formula & symmetry & case & lab value & functional & remark & highest-frequency Γ mode without LO–TO splitting [cm^-1] \\
\hline
Cu$_2$HgTiSe$_4$ & I$\bar{4}$2m & - & - & PET-OMat-S (machine-learned potential) & without LO-TO splitting & 312 \\
Nb$_2$Fe$_3$Sn$_2$ & R3m & - & - & r²SCAN & without LO-TO splitting & 292 \\
CaGa$_2$SiN$_4$ & I$\bar{4}$2m & at 6 GPa & - & r²SCAN+D3(BJ) & without LO-TO splitting & 887 \\
Li$_5$YO$_4$ & C2/m & - & - & r²SCAN & without LO-TO splitting & 664 \\
PtAu$_5$ & Cmmm & - & - & EAM (force field) & without LO-TO splitting & 276 \\
MgNb$_2$Ni$_3$ & P4/mmm & on the lattice of MgNb2Ir3 & - & HISS & without LO-TO splitting & 197 \\
tritin tetraoxide (Sn$_3$O$_4$) & P2$_1$/c & +1.2% biaxial strain in the (100) plane & Sn3O4 (monoclinic, P21/c): highest zone-centre phonon 700 cm⁻¹ (film, 295 K, Raman) & rVV10 & without LO-TO splitting & 637 \\
Rb$_2$CaMgSb$_2$ & P$\bar{4}$m2 & - & - & r²SCAN & without LO-TO splitting & 221 \\